Calculated properties

When SnFeMn3Sb3 (C2/c) is calculated with r2SCAN, the average volume per atom is 20.8 Å³ per atom.
We ran DD-r²SCANH with spin-orbit coupling on ordered BaTa2Se2.5S1.5 (Cm) and found that its calculated electronic band gap is 0.94 eV.
When TlLuS2 (P63/mmc) is calculated with r²SCAN+rVV10, the average volume per atom is 24.5 Å³ per atom.
When SnU2N2 (I4/mmm) is calculated with r2SCAN (remark: the magnetic order is undecided), the max. atomic moment is 1.36 μB, the saturation magnetic polarisation Js is 0.36 T, the magnitude of the spin polarisation P at the Fermi energy is 78 % and the energy change from FM to the most stable non-FM ordering is 1 meV per magnetic atom.
When Rb2Se3 (Cmc2_1) is calculated with r²SCAN+rVV10, the crystal density is 4.10 g/cm3, the energy relative to competing phases is -39 meV per atom and the atomisation energy per atom is 2.92 eV per atom.
We ran PBE on Sr2Tl2Se3 (R-3m) and found that its crystal density is 5.88 g/cm3, its energy relative to competing phases is -3 meV per atom and its atomisation energy per atom is 3.50 eV per atom.
We ran PET-OMat, harmonic (on a structure that the potential relaxed and DFT didn't) on ZrFeCsF7 (Cmcm) (element: Fe) and found that its MLIP-predicted lowest ω_opt(Γ) (< 0 if imaginary) is 27 cm-1, its highest zone-centre mode wavenumber from an ML force field neglecting LO/TO splitting is 550 cm-1, its lowest cell-doubling zone-boundary phonon frequency (MLIP, imaginary modes shown as negative) is 20 cm-1, its wavenumber of the largest imaginary mode from a machine-learned force field (written as negative, 0 if absent) is 0 cm-1, its upper limit of the phonon spectrum predicted by an ML potential is 555 cm-1 and its average vibrational frequency calculated with a machine-learned force field is 231 cm-1.
We ran r²SCAN+rVV10 on MgCdSe2 (Pmc21) and found that its average volume per atom is 27.2 Å³ per atom.
We ran r2SCAN on InKTe2 (I-42d) and found that its calculated electronic band gap is 1.63 eV.
When NbBrF8 (C2) is calculated with r²SCAN+rVV10, the average volume per atom is 16.1 Å³ per atom.
When KPtAs (P21/c) (no spin) is calculated with r2SCAN, the E_f is -0.65 eV per atom.
In the lab, FeBaO3 (perovskite type) shows a density of 6.303 g/cm³ (X-ray cell volume). We ran r2SCAN on FeBaO3 (C2/m) and found that its crystal density is 6.18 g/cm3, its energy relative to competing phases is 14 meV per atom and its atomisation energy per atom is 5.29 eV per atom.
Experiment gives Mn3Na2Cl8 (R-3m) a volume of 24.19 Å³/atom (diffraction). We ran PBE on Mn3Na2Cl8 (R-3m) and found that its average volume per atom is 24.7 Å³ per atom.
We ran r²SCAN+U on NiCaF5 (C2/m) and found that its calculated minimum direct energy gap is 1.14 eV.
When LaSF (P4/nmm) is calculated with r²SCAN+rVV10, the B0 is 102 GPa.
When GaFeMn2C (C2/m) is calculated with r2SCAN, the crystal density is 6.75 g/cm3, the energy relative to competing phases is 35 meV per atom, the atomisation energy per atom is 4.42 eV per atom and the density of states at the Fermi level is 0.32 per eV per atom.